Compound; Space group; System; Theory; Remark; Result; experimental value
Mg5SeS4; I4/mmm; -; HSE06; -; calculated smallest direct gap 3.68 eV; -
(101)-oriented Ca4In2N surface; I4_1/amd; -; r2SCAN; -; γ_surf 0.80 J/m²; -
tetragonal pentatungsten trisilicide; -; -; r2SCAN; -; "shear modulus 107 GPa; modulus of elasticity 284 GPa"; -
BaCuSi2O6; I41/acd; neutral O vacancy; r2SCAN; -; change in net magnetic moment per vacancy 0.00 Bohr magnetons; -
NbWSe4; Pm; -; r²SCAN+rVV10; -; V/N 21.3 Å³/atom; -
potassium peroxochromate; I-42m; -; r²SCAN+U; -; calculated Eg 2.46 eV; -
Mg4Ag2Ga5; P2/m; (101) surface; r2SCAN; -; γ_surf 0.79 J/m²; -
Hf3CN2; Immm; -; PBEsol; -; incompressibility 272 GPa; -
scandium(III) telluride; Fddd; no spin; r2SCAN; -; V/N 30.4 Å³/atom; Sc2Te3 (Fddd): volume = 29.41 Å³/atom (298 K, diffraction)
ZrCu4Ag; F-43m; neutral Cu-site vacancy; r2SCAN; -; change in net magnetic moment per vacancy 0.00 Bohr magnetons; -
Ni7RuO16; P-3m1; -; r²SCAN+U+rVV10; the magnetic order is undecided; "maximum local magnetic moment 1.29 Bohr magnetons; saturation magnetization 0.10 T; modulus of the electron spin polarization P(EF) 100 %; E(lowest non-FM order) − E(FM) 0.0 meV per magnetic atom"; -
LaPd2Zn; Pnma; -; r2SCAN; -; ΔHf -0.77 eV/atom; -
Ga2SeS; P-3m1; start: r²SCAN; GW (G0W0 from r²SCAN); -; calculated Eg 2.40 eV; -
InAsTe3; P2_1/c; -; r2SCAN; -; calculated Eg 0.88 eV; -
Cd2Si(P2O7)2; C2/c; -; r2SCAN; -; V/N 13.0 Å³/atom; -
vanadium ditelluride; P-3m1; -; r²SCAN+rVV10; -; ΔHf -0.44 eV/atom; -
cadmium telluride; -; -; r²SCAN+rVV10; -; "crystallographic density Dx 5.72 g/cm³; energy above the convex hull of competing phases -292 meV per atom; E_coh 2.42 eV/atom"; density = 5.87 g/cm³ (zincblende), cohesive energy = 99 kcal/mol
(110)-oriented Tl24Zn7GeCl40 surface; I-4m2; -; r2SCAN; -; γ_surf 0.13 J/m²; -
Sc4HfN5; Immm; -; LDA; -; V/N 10.9 Å³/atom; -
Cd3Nb(H2PO3)8·4H2O; P1; -; r²SCAN+rVV10; -; V/N 10.1 Å³/atom; -
BaMgO2; Cmcm; -; HSE06; -; "HSE06 Fermi surface complexity factor for electrons 1.2; smallest principal electron effective mass (HSE06) 0.31 m₀; effective mass m* of electrons along the axis of largest mass from the HSE06 hybrid functional 1.16 m₀; smallest HSE06-calculated vertical energy difference between the electron band and the next band near the CB edge 1.37 eV; assured HSE06 conduction-band complexity factor 1.2; assured m*_DOS,e (HSE06) 0.63 m₀"; -
(112)-oriented Ta2ZnGa2Al3 surface; P-4m2; -; r2SCAN; -; WF 4.27 eV; -
Zn2Al2S5; C2; -; r2SCAN; -; magnetic moment per atom 0.00 μB per atom; -
HgZnTe2; P-4m2; -; PBEsol; -; magnetic moment per atom 0.00 μB per atom; -